Simulation summary

| Crystal | Space group | Case | Method | Calculated band gap [eV] | measured |
|---|---|---|---|---|---|
| LiAg3 | I4/mmm | (100) surface plane, 6.0-Å-thick slab | PBEsol+SOC | 0.00 | - |
| Nb3SnSe5S3 | - | two-dimensional structure | GFN1-xTB (tight binding) | 0.00 | - |
| ordered Al0.5Ga0.5As | Cm | (010) surface plane, 6.0-Å-thick slab | GLLB-SC | 1.85 | - |
| ordered Zr0.5Hf0.5O2 | I-4m2 | (100) surface plane, 8.1-Å-thick slab | SCAN | 4.40 | - |
| antifluorite Na2S | Fm-3m | - | revPBE+D3 | 2.66 | - |
| BiSbTe3 | P2/m | - | HSE06@PBE | 0.46 | - |
| SnSb2Te4 | R-3m | sheet, 2 layers | rev-vdW-DF2 | 0.35 | - |
| Al5InAs6 | Cm | - | revPBE | 1.61 | - |
| K5Sr2P3 | I4/mmm | - | DFT-PBEsol | 0.51 | - |
| Be5Hf | P6/mmm | - | DFT-r2SCAN | 0.00 | - |
| zircon-type hafnium(IV) silicate | - | - | DFT-r2SCAN | 6.02 | HfSiO4 (amorphous): band gap 6.0 eV |
| rock-salt lead monotelluride | - | (001) surface plane, 9.7-Å-thick slab | DFT-PBEsol | 0.78 | bulk PbTe (rock salt, Fm-3m): band gap 0.31 eV (300 K) |
| zinc-blende ZnS | F-43m | - | PBE0@PBE | 3.88 | band gap 3.85 eV (zincblende, 19 K, measured value quoted from literature) |
| Mo3TlTe3 | P63/m | (0001) surface plane, 9.1-Å-thick slab | DFT-PBE | 0.17 | - |
| 1T-hafnium(IV) sulfide | - | two-dimensional structure, 1 ML | PBE+D3(BJ) | 1.21 | bulk HfS2 (1T octahedral layered, P-3m1): band gap 1.96 eV |
| Mg3Sc | - | (111) thin film, thickness ~8 Å, Al replacing the outermost Mg atoms | DFT-PBEsol | 0.00 | - |